PBE gives Cu$_{11}$Ni [P$\bar{6}$m2] a theoretical density of 8.815 g/cm³, a mean distance to the closest neighbouring atom of 2.555 angstrom, a lattice parameter along the a axis of 2.564 angstrom, a c of 25.08 angstrom and an average Cu-site bond length (12 nearest neighbors) of 2.564 angstrom. MACE-MPA-0 (machine-learned potential) predicts that AlTa$_{3}$Co$_{8}$ [P3m1] has a lowest ω$_{opt}$(Γ) (< 0 if imaginary) of 46.83 cm-1. PET-MAD-S 1.6 (machine-learned potential) gives In5AlN6 [P3m1] an atomic volume of 14.7 Å^3/atom. PBE gives a 2D sheet of Re$_{2}$Se$_{3}$S (remark: doubtful) a conduction band minimum below the vacuum level of 3.86 eV. PBE+U gives Pb$_{3}$ZrHf$_{2}$O$_{9}$ [Cmmm] (remark: doubtful) a conduction-band effective mass of 0.27 m_e. PBE predicts that MoWO$_{5}$ [Cmcm] has a density of electronic states g(E) within roughly 0.4 eV on either side of the Fermi level of 0.379 states/eV per atom. r²SCAN+D3(BJ) predicts that SiGe3O8 [Immm] has a computed energy gap of 2.97 eV. PBEsol predicts that rhombohedral Sb (+2% strain applied along the [11$\bar{2}$0] axis) (remark: without LO-TO splitting) has a highest optical phonon frequency at Γ of 137 cm-1. Experiment gives unstrained Sb (A7 (Sb-I), R-3m) a highest zone-centre phonon of 149.8 cm⁻¹ (300 K, Raman spectroscopy).